Computed values

Pb2SnSSe2 in P-3m1, (10-10) plane strained biaxially by -2% by optB86b-vdW → energy relative to the unstrained cell 5.889 meV/atom, mean in-plane stress, positive in tension -1.721 GPa
beta-BaZrP2O8 by LDA → volume 14.4 Å³/atom
InAl2N3 in P3m1 by HSE06 → calculated smallest direct gap 2.141 eV
Al4PAs2Sb in I-4 by GFN1-xTB (tight binding) → volume 22.3 Å³/atom
ordered TaAs0.25P1.75 in P1 by PBEsol → energy of formation -0.74 eV/atom
ordered Cd0.4Hg0.6Te in R3m, (0001) plane strained biaxially by -3% by PBEsol → lowest optical phonon at the zone centre (negative if imaginary) 15.99 cm⁻¹
YIn4P5 in I-4m2 by HSE06 → energy of formation -0.49 eV/atom
Nb4C3 in R3m by r2SCAN → calculated band gap 0.00 eV
RuRh2Zn in Cmmm by PBEsol → density of states within about 0.2 eV of the Fermi level 1.051 states/eV per atom, mean Fermi velocity 3.709 10⁵ m/s, shear modulus (Hill average) 106.1 GPa, Young's modulus (Hill average) 279.6 GPa, Poisson's ratio (Hill average) 0.318, longitudinal speed of sound in a polycrystal 5.869 km/s
AlPS2Te2 in P1 by GW (G0W0 from HSE06) → calculated band gap 2.16 eV
ZrV2B6 in P6/mmm by rMGGAC → calculated band gap 0.00 eV
Mg2Ni4AsP3 in Amm2 by PBEsol → density of states within about 0.2 eV of the Fermi level 0.427 states/eV per atom
Pb2ZrNbO6 in R3m by SevenNet-l3i5 (machine-learned potential) → shear modulus (Hill average) 38.20 GPa, Young's modulus (Hill average) 103.9 GPa, elastic constant C11 179.0 GPa, elastic constant C12 102.0 GPa, elastic constant C13 96.85 GPa, elastic constant C33 163.5 GPa
Heusler Co2MnGa in Fm-3m, +1.5% uniaxial strain along [111] by PBEsol → lowest optical phonon at the zone centre (negative if imaginary) 222.1 cm⁻¹
Sn2Pb2CGe3 in Pmm2 by PBEsol (remark: without LO-TO splitting) → top optical phonon 392 cm-1
AlB3P2As2 in P3m1 by GFN1-xTB (tight binding) → lowest optical phonon at the zone centre (negative if imaginary) -25.46 cm⁻¹
MgCd2ZnTe4 in R3m by PBEsol (remark: doubtful) → mean electronic relative permittivity 8.037, long-wavelength refractive index (mean over directions) 2.835
ordered Zr0.5Ti0.5Cl3 in Fm-3m by vdW-DF-C09 (remark: not the ground state) → net moment 0.24 μB/atom
TiSn2Se6 in C2/m by r2SCAN+D3(BJ) → volume 25.1 Å³/atom
CaAuCd3 in I4mm by PBEsol → density of states within about 0.2 eV of the Fermi level 0.492 states/eV per atom
Cd4Zn2Se2Te3S in P1 by PBEsol → volume 28.2 Å³/atom
ceria (CeO2) in Fm-3m, (001) plane strained biaxially by +1% by DD-r2SCANH → calculated band gap 3.18 eV; vs measured: unstrained CeO2 (fluorite, Fm-3m): band gap = 3.25 eV (powder, diffuse reflectance)
FeSi-type RuSi, uniaxial strain ∥ [110]: -0.5% by SOGGA11 → volume 13.5 Å³/atom
HfSc2Au in P4/mmm by PBEsol → energy of formation -0.39 eV/atom